We ran DFT-PBE on ordered Ge<sub>0.75</sub>Si<sub>0.25</sub> [R-3m, No. 166] and found that its lattice parameter along the a axis is 4.016 angstrom and its unit-cell parameter c is 39.32 angstrom.
We ran DFT-PBEsol on Sb substituting for Ge in Co3GeSnS2 [R-3m] (1 in 4) and found that its lattice parameter along the a axis is 5.165 angstrom, its unit-cell parameter c is 12.94 angstrom, its mean distance between the dopant and its 8 nearest neighbours is 2.670 angstrom and its relative variation of the volume per atom is 1.722 %.
We ran DFT-PBEsol on alpha-MgH<sub>2</sub> [P4<sub>2</sub>/mnm, No. 136] and found that its lattice parameter along the a axis is 4.476 angstrom, its unit-cell parameter c is 3.008 angstrom, its mass density is 1.450 g/cm3, its average nearest-neighbor distance ⟨d<sub>NN</sub>⟩ is 1.927 angstrom and its shortest nearest-neighbor distance is 1.927 angstrom. Experimentally, it has a = 4.517, c = 3.021 Å and a density of 1.4 g/cm³.
When L12 NiAu<sub>3</sub> is calculated with DFT-PBEsol, the lattice parameter along the a axis is 3.948 angstrom, the mass density is 17.52 g/cm3, the average nearest-neighbor distance ⟨d<sub>NN</sub>⟩ is 2.792 angstrom and the shortest nearest-neighbor distance is 2.792 angstrom.
We ran DFT (LDA) on YCdInO4 [R3m] and found that its lattice parameter along the a axis is 3.567 angstrom and its unit-cell parameter c is 27.68 angstrom.
We ran DFT-PBE on α-cristobalite SiO<sub>2</sub> and found that its lattice parameter along the a axis is 5.092 angstrom, its unit-cell parameter c is 7.111 angstrom, its mass density is 2.165 g/cm3, its average nearest-neighbor distance ⟨d<sub>NN</sub>⟩ is 1.625 angstrom and its mean Si–neighbor distance (4 nearest neighbors) is 1.625 angstrom. As measured, it has a = 4.973, c = 6.95 Å (low-cristobalite, X-ray diffraction) and a density of 2.3 g/cm³ (cristobalite, listed as specific gravity).
When the Br<sub>Te</sub> defect (site 4 of 6) in a sheet of Bi3 Sb1 Te6 (substitution level 1/12) is calculated with DFT-PBE, the lattice parameter along the a axis is 4.382 angstrom, the length of lattice vector b is 7.751 angstrom, the thickness excluding van der Waals radii is 7.493 angstrom, the mean distance between the dopant and its 6 nearest neighbours is 3.299 angstrom and the per-atom area change ΔA/A<sub>0</sub> is 1.766 %.
We ran r²SCAN+D3(BJ) on the F<sub>S</sub> defect in Nb1 S2 Se2 W1 [P-6m2, No. 187] (substitution level 1/8) and found that its lattice parameter along the a axis is 3.290 angstrom, its unit-cell parameter c is 12.57 angstrom, its mean distance between the dopant and its 3 nearest neighbours is 2.291 angstrom and its relative variation of the volume per atom is -1.349 %.
When S3 Sb2 [Pnma, No. 62] is calculated with PBE+D3(BJ), the lattice parameter along the a axis is 11.16 angstrom, the length of lattice vector b is 3.841 angstrom, the unit-cell parameter c is 10.92 angstrom, the mass density is 4.819 g/cm3, the average nearest-neighbor distance ⟨d<sub>NN</sub>⟩ is 2.544 angstrom and the mean Sb–neighbor distance (3 nearest neighbors) is 2.593 angstrom. Measurements on it find a = 11.305, b = 3.836, c = 11.223 Å (225 K, diffraction, on the paper's own axes) and a density of 4.562 g/cm³.
When O3-type NaCrO<sub>2</sub> is calculated with DFT-r2SCAN (remark: not the ground state), the lattice parameter along the a axis is 2.992 angstrom and the unit-cell parameter c is 15.78 angstrom. Experiment gives it a = 2.968, c = 15.94 Å (α-NaFeO2 type).
When a slab cut parallel to the (110) plane of Hg1 Sn1 Ti2 (thickness ≈ 7 Å, indexed as {101} in the underlying tetragonal cell) is calculated with DFT-PBEsol, the lattice parameter along the a axis is 5.103 angstrom, the length of lattice vector b is 5.887 angstrom, the average nearest-neighbor distance ⟨d<sub>NN</sub>⟩ is 2.843 angstrom and the thickness excluding van der Waals radii is 5.475 angstrom.
When Sb substituting for Ge (next to 3 Co and 6 Ti) in Ti3Co3Ge2Si [P3] (1 in 6) is calculated with DFT-PBEsol, the lattice parameter along the a axis is 6.082 angstrom, the unit-cell parameter c is 3.738 angstrom, the mean distance between the dopant and its 9 nearest neighbours is 2.645 angstrom and the relative variation of the volume per atom is 2.023 %.
When Ga substituting for Al in In2AlN3 [P3m1] (1 in 4) is calculated with DFT-PBEsol, the lattice parameter along the a axis is 3.385 angstrom, the unit-cell parameter c is 8.375 angstrom, the mean distance between the dopant and its 4 nearest neighbours is 2.035 angstrom and the relative variation of the volume per atom is 0.622 %.
We ran DFT-PBE on the W<sub>Hf</sub> defect (6-fold site) in Hf2 N3 Zr2 [R3m, No. 160] (substitution level 1/8) and found that its lattice parameter along the a axis is 3.220 angstrom, its unit-cell parameter c is 31.70 angstrom, its mean distance between the dopant and its 6 nearest neighbours is 2.243 angstrom and its relative variation of the volume per atom is -0.777 %.
When the Al<sub>Ni</sub> defect (next to 8 Ni and 4 Si) in ordered Ni<sub>3</sub>Ge<sub>0.5</sub>Si<sub>0.5</sub> [P4/mmm, No. 123] (4.17% Al substitution) is calculated with DFT-PBEsol, the lattice parameter along the a axis is 3.523 angstrom, the unit-cell parameter c is 6.940 angstrom, the mean distance between the dopant and its 12 nearest neighbours is 2.482 angstrom and the relative variation of the volume per atom is 1.073 %.
We ran DFT-PBE on Ba2 Hf1 O6 Pb1 [P4/mmm, No. 123] and found that its lattice parameter along the a axis is 6.029 angstrom and its unit-cell parameter c is 4.276 angstrom.
We ran DFT-PBEsol on Al substituting for Ga in Fe3Ga [P4/mmm] (under -0.75% of biaxial strain in the (001) plane, 1 in 8) and found that its lattice parameter along the a axis is 3.591 angstrom, its unit-cell parameter c is 3.609 angstrom, its mean distance between the dopant and its 12 nearest neighbours is 2.544 angstrom and its relative variation of the volume per atom is 0.022 %.
We ran DFT-PBEsol on D03 Mn<sub>3</sub>Si (remark: doubtful) and found that its lattice parameter along the a axis is 5.566 angstrom. Experiment gives Mn3Si (Fm-3m) a = 5.722 Å (BiF3 type, superstructure cell).
When V substituting for W in WNb2 [P-3m1] (under +1% of biaxial strain in the (0001) plane ({111} on the underlying cubic axes), 1 in 9) is calculated with DFT-PBE, the lattice parameter along the a axis is 4.647 angstrom, the unit-cell parameter c is 2.776 angstrom, the mean distance between the dopant and its 8 nearest neighbours is 2.818 angstrom and the relative variation of the volume per atom is -0.284 %.
When SnGe5N8 [R-3m] is calculated with DFT-PBEsol, the lattice parameter along the a axis is 5.907 angstrom and the unit-cell parameter c is 14.60 angstrom.
When ordered Hf<sub>0.5</sub>Zr<sub>0.5</sub>O<sub>2</sub> [P2<sub>1</sub>/m, No. 11] is calculated with DFT-PBE, the lattice parameter along the a axis is 5.247 angstrom, the length of lattice vector b is 3.609 angstrom, the unit-cell parameter c is 7.216 angstrom, the mass density is 8.111 g/cm3, the average nearest-neighbor distance ⟨d<sub>NN</sub>⟩ is 2.074 angstrom and the conventional unit cell angle β is 90.04 °.
When the Co<sub>Ni</sub> defect in Ni1 Si2 Ti1 [Pmmm, No. 47] (substitution level 1/8) is calculated with DFT-PBEsol, the lattice parameter along the a axis is 3.499 angstrom, the length of lattice vector b is 3.744 angstrom, the unit-cell parameter c is 3.796 angstrom, the mean distance between the dopant and its 12 nearest neighbours is 2.584 angstrom and the relative variation of the volume per atom is 0.040 %.
When the Al<sub>Mg</sub> defect in rutile MgF<sub>2</sub> (substitution level 1/8) is calculated with DFT-PBEsol, the lattice parameter along the a axis is 4.643 angstrom, the unit-cell parameter c is 3.086 angstrom, the mean distance between the dopant and its 6 nearest neighbours is 1.869 angstrom and the relative variation of the volume per atom is 1.771 %.
We ran DFT-PBEsol on Ge3 Si2 Sn1 [I-4m2, No. 119] and found that its lattice parameter along the a axis is 4.046 angstrom and its unit-cell parameter c is 17.20 angstrom.